ordered In0.25Al0.75N in P3m1, #156 by HSE06 => theoretical E_gap 2.67 eV
Cu4ZrS4 in I-42m, #121, biaxial ε∥ = -0.8%, (110) plane by HISS => theoretical E_gap 3.14 eV
BeCdSn2SbAs3 in Cm, #8, biaxial ε∥ = -1.2%, (001) plane by r2SCAN => a-axis lattice constant 8.406 Å, lattice parameter b 8.414 Å, c lattice constant 7.232 Å, crystal density 5.589 g/cm3, mean nearest-neighbour distance 2.420 Å, shortest bond length from Sb to its first coordination sphere 2.442 Å
TiPtS2Se2 in P-3m1, #164 by r²SCAN+D3(BJ) (remark: without LO-TO splitting) => ω_max(Γ) 344 1/cm
ilmenite-type zinc tin trioxide in R-3, #148, biaxial ε∥ = +3%, (0001) plane by SevenNet-l3i5 (machine-learned potential) => strain energy per atom 20.57 meV per atom, mean in-plane normal stress in the tension-positive convention 8.976 GPa
SrRu2P2 in I4/mmm by r2SCAN => electronic density of states near the Fermi level (within about 0.2 eV) 0.319 states/eV per atom, direction-averaged Drude plasma frequency 3.791 eV, unscreened plasma energy in the basal plane 3.978 eV, c-axis Drude plasma frequency 3.387 eV, ⟨ρλ⟩ (orientational average) 20.61 10⁻¹⁶ Ω m², product of resistivity and electron mean free path in the ab plane 19.18 10⁻¹⁶ Ω m²
Rb2CaCl4 in I4/mmm, #139 by LDA+U => conduction-band effective mass 0.43 m0
ordered Rb0.5K2.5P in P3m1, #156, biaxial ε∥ = +0.75%, (0001) plane by r2SCAN => lowest optical phonon frequency at Γ (imaginary shown as negative) 49.91 1/cm
SrCu5 in F-43m, #216 by HSE06 => cell volume per atom 16.1 Å³/atom [experiment: SrCu5 (P6/mmm): volume = 16.21 Å³/atom (diffraction)]
FeMn3B2 in Fmm2, #42 by r²SCAN-L => electronic density of states near the Fermi level (within about 0.2 eV) 1.005 states/eV per atom
Cs2Li2ThO4 in C2/m, #12 by HLE16 => ⟨ε∞⟩ 3.202, static refractive index n(0) averaged over directions 1.789
Rb2CaThTe4 in P2/m, #10 by MACE-MPA-0 (machine-learned potential) => cell volume per atom 40.3 Å³/atom